AgF6Fe2 (space group P4_2nm, tetragonal) by PBE+U → largest atomic spin magnetic moment 4.400 μ_B
W2TiReS8 (space group P3m1) by PBEsol → largest atomic spin magnetic moment 0.303 μ_B
spinel cadmium chromium sulfide, spins alternating (001) planes by LAK → largest atomic spin magnetic moment 2.959 μ_B; vs experiment: CdCr2S4 (normal cubic spinel, Fd-3m): ordered moment 3 μB (single crystal, for Cr, 2 K, SQUID magnetometry)
Bi2MnTi4 (space group I4/mcm, tetragonal) by PBE → largest atomic spin magnetic moment 0.790 μ_B
olivine lithium iron phosphate by r2SCAN → largest atomic spin magnetic moment 3.650 μ_B; vs experiment: ordered moment 3.93 μB (olivine, single crystal, for Fe, 10 K, single-crystal neutron diffraction)
manganese metagermanate (space group R3c, rhombohedral) by LDA → largest atomic spin magnetic moment 4.697 μ_B; vs experiment: MnGeO3 (orthorhombic, Pbca): ordered moment 4.37 μB (for Mn, 1.1 K, Mn I site)
layered Li2MnO3, -1.6% uniaxial strain along [010] by PBE+U → largest atomic spin magnetic moment 2.911 μ_B; vs experiment: Li2MnO3 (C2/m): ordered moment 2.29 μB (for Mn, roughly, at 10 K, by neutron diffraction, on a single crystal)
rhombohedral bismuth ferrite (space group R3c, rhombohedral), at 4.5 GPa by r2SCAN → largest atomic spin magnetic moment 3.956 μ_B; vs experiment: BiFeO3 (rhombohedrally distorted perovskite, R3c) at ambient pressure: ordered moment 4.11 μB (single crystal, for Fe)
Li4Fe3Ge (space group R32) by PBE → largest atomic spin magnetic moment 2.460 μ_B
MoReS2Se2 (space group P-6m2, hexagonal) by HSE06 → largest atomic spin magnetic moment 0.630 μ_B
HfTaTi2O8 (space group P-4m2) by PBE → largest atomic spin magnetic moment 0.432 μ_B
Cr2IrO6 (space group P4_2/mnm, tetragonal) by r2SCAN → largest atomic spin magnetic moment 2.540 μ_B
AsMnNaO4 (space group Pnma, orthorhombic) by PBEsol+U (remark: not the ground state) → largest atomic spin magnetic moment 4.656 μ_B
MnO7Sr3Ta (space group Aea2, orthorhombic) by r2SCAN → largest atomic spin magnetic moment 3.730 μ_B
AgCuMnO3 (space group Pnna, orthorhombic) by r2SCAN → largest atomic spin magnetic moment 3.630 μ_B
Cr3MnSi4 (space group R3, rhombohedral) by LAK (remark: doubtful) → largest atomic spin magnetic moment 2.084 μ_B
CoO5Zr2 (space group Cmcm, orthorhombic) by PBE+U → largest atomic spin magnetic moment 2.730 μ_B
CaMn2O7Sr2 (space group Cmcm, orthorhombic) by PBE+U → largest atomic spin magnetic moment 3.000 μ_B
Cr3F10K (space group Fdd2, orthorhombic) by r2SCAN → largest atomic spin magnetic moment 2.850 μ_B
Cr3SiTi2 (space group P6_3/mmc, hexagonal) by PBE → largest atomic spin magnetic moment 0.000 μ_B
nickel bromide (space group R-3m, rhombohedral), at 3 GPa by LDA → largest atomic spin magnetic moment 1.286 μ_B; vs experiment: NiBr2 (R-3m) at ambient pressure: ordered moment 2 μB (for Ni)
Cs2MnTe2 (space group Ibam, orthorhombic), -1.5% uniaxial strain along [010] by PBEsol → largest atomic spin magnetic moment 4.072 μ_B, elastic strain energy 0.943 meV atom⁻¹, σ (uniaxial, tension positive) -0.415 GPa
FeNaO8S2 (space group P-3m1, trigonal) by r2SCAN → largest atomic spin magnetic moment 4.200 μ_B
NaCoCl3 (space group Cmcm), +1.6% biaxial strain in the (001) plane by PBE → largest atomic spin magnetic moment 2.520 μ_B, mean biaxial stress (tension positive) 1.140 GPa
La2NiTiO6 (space group Fm-3m) by PBEsol (remark: not the ground state) → largest atomic spin magnetic moment 1.505 μ_B; vs experiment: La2NiTiO6 (P21/c): ordered moment 2.05 μB (for Ni, 1.5 K, neutron powder diffraction)
AgC2FeO6 (space group R-3, rhombohedral), -1% uniaxial strain along [0001] by r2SCAN (remark: not the ground state) → largest atomic spin magnetic moment 3.973 μ_B
monoclinic double perovskite NiO6Sr2Te, on the lattice of Sr2ZnTeO6 by r2SCAN → largest atomic spin magnetic moment 1.689 μ_B
Li4MnCo3O8 (space group R-3m) by LDA → largest atomic spin magnetic moment 2.244 μ_B
La2CoMnO6 (space group Fm-3m) by PBE → largest atomic spin magnetic moment 3.151 μ_B
FeNbO4 (space group Cmmm) by HSE06 → largest atomic spin magnetic moment 4.043 μ_B
Co4GeMn4Si3 (space group Pm, monoclinic) by PBE → largest atomic spin magnetic moment 3.010 μ_B
Ba2GdTaO6 (space group I4/m) by PBE+U → largest atomic spin magnetic moment 6.830 μ_B